Computed values

| crystal | symmetry | case | functional | remark | theoretical energy gap [eV] | expt. |
|---|---|---|---|---|---|---|
| KNa3Cu2As2 | Pm | - | DFT-r2SCAN | - | 0.83 | - |
| Fe3Ge | Fm-3m | +1% biaxial strain in the (110) plane | WC | - | 0.00 | - |
| Hf2Se3Te | P3m1 | uniaxially strained by -1.5% along [1-100] | DFT-r2SCAN | - | 0.00 | - |
| gamma-Ge3N4 | - | uniaxially strained by +1.5% along [111] | DFT-r2SCAN | - | 2.45 | - |
| CsKOsO4 | I-4 | fixed CsRbOsO4 cell | SCAN+rVV10 | - | 1.58 | - |
| MoW3O12 | P1 | - | BEEF-vdW | - | 1.67 | - |
| Mo2SSe3 | P-3m1 | fixed Ti2SSe3 cell | SOGGA11 | - | 0.00 | - |
| Mg2Cd2STe3 | Cm | - | DD-r2SCANH | - | 2.58 | - |
| Pb5SeTe4 | C2/m | - | GAM | - | 0.93 | - |
| Ti4N | Pm-3m | fixed Zr4N cell | DFT-r2SCAN | - | 0.00 | - |
| Mg2HgO3 | C2/m | - | CAM-B3LYP+SOC | - | 5.65 | - |
| SbF3 | Ama2 | P = 0.5 GPa | GW (G0W0 from PBEsol) | - | 6.79 | SbF3 (Ama2) at ambient pressure: optical gap = 4.3 eV (UV-vis-NIR absorption edge) |
| LaCrO3 | R-3c | - | DFT-HSE06 | not the ground state | 3.63 | LaCrO3 (orthorhombic, Pnma): optical gap = 3.4 eV (optical measurement) |
| BaCaMg | I4mm | +2% equibiaxial strain in (110), other strain components zero | DFT-HSE06 | - | 0.00 | - |
| In2AlNAs2 | P3m1 | on the lattice of In2AlNSb2 | DFT-HSE06 | - | 0.00 | - |
| RbBaHgSb | F-43m | fixed KBaHgSb cell | DFT-PBEsol | - | 0.72 | - |
| Cd3In2GaP3Se3 | Cm | P = 2 GPa | GLLB-SC | - | 1.52 | - |
| TiTa3Nb4 | P4/mmm | - | DFT-HSE06 | - | 0.00 | - |
| Ag3AlGa2O6 | C2/m | +2% uniaxial strain along [001] | DD-r2SCANH | - | 2.75 | - |
| ScCd3AlO6 | R3m | P = 4 GPa | evGW@r2SCAN | - | 2.46 | - |
| Co4Ti3Mn | Im-3m | - | vdW-DF-cx | - | 0.00 | - |
| BaLaCu2Ge2 | P4mm | - | r2SCAN+SOC | - | 0.00 | - |
| GaB2P3 | P3m1 | +0.8% biaxial strain in the (0001) plane | DFT (LDA) | doubtful: the gap is so narrow that the bands may be crossed or inverted | 0.04 | - |
| Mg3CdTe4 | P-43m | - | DFT-HSE06 | - | 2.69 | Mg3CdTe4 (alloy, F-43m): band gap = 2.8 eV (film) |
| HfSH2 | R-3m | - | HSE06+D3(BJ) | - | 1.51 | - |
| InAl7As5Bi3 | R3m | fixed InAl7As5Sb3 cell | PBE0+SOC | - | 0.63 | - |
| Ag2MgGeS2Se2 | Fmm2 | - | B1WC | - | 1.43 | - |
| SrSi2-type BaSi2 | - | - | DFT-r2SCAN | - | 0.18 | BaSi2 (orthorhombic BaSi2 type, Pnma): band gap = 1.3 eV (300 K, indirect) |
| Rb2AsPS4 | P1 | - | DFT-HSE06 | - | 2.67 | - |
| Ge2N2O | Cmc21 | -0.8% equibiaxial strain in (001) | DD-RSH-CAM | - | 5.80 | - |
| AgHS | Aem2 | - | GW (G0W0 from PBEsol) | - | 3.13 | - |
| Ca4Au2SbP | P2/m | on the lattice of Ca4Au2AsP | DFT-PBEsol | - | 0.00 | - |